Ga4PAs3 (space group P-4m2), N substituting for P, 1 in 4
functional: HSE06
calculated widest band gap in the vicinity of the Fermi level: 0.952 eV
calculated HOMO-LUMO gap: 0.952 eV
measured: Ga4PAs3 (alloy, F-43m): band gap = 1.72 eV (film, photoluminescence)

AsOF (space group P21)
functional: HSE06+D3(BJ)
calculated widest band gap in the vicinity of the Fermi level: 4.932 eV
calculated HOMO-LUMO gap: 4.932 eV

Zr₂TiSiO₈ (space group Cmm2), niobium substitutional on titanium (Nb_Ti), 1-in-4 replacement
functional: RS-DDH
remark: doubtful
calculated widest band gap in the vicinity of the Fermi level: 2.093 eV

stannite copper cadmium tin sulfide
functional: SCAN+rVV10
calculated widest band gap in the vicinity of the Fermi level: 0.469 eV
calculated HOMO-LUMO gap: 0.206 eV
measured: band gap = 1.38 eV (tetragonal)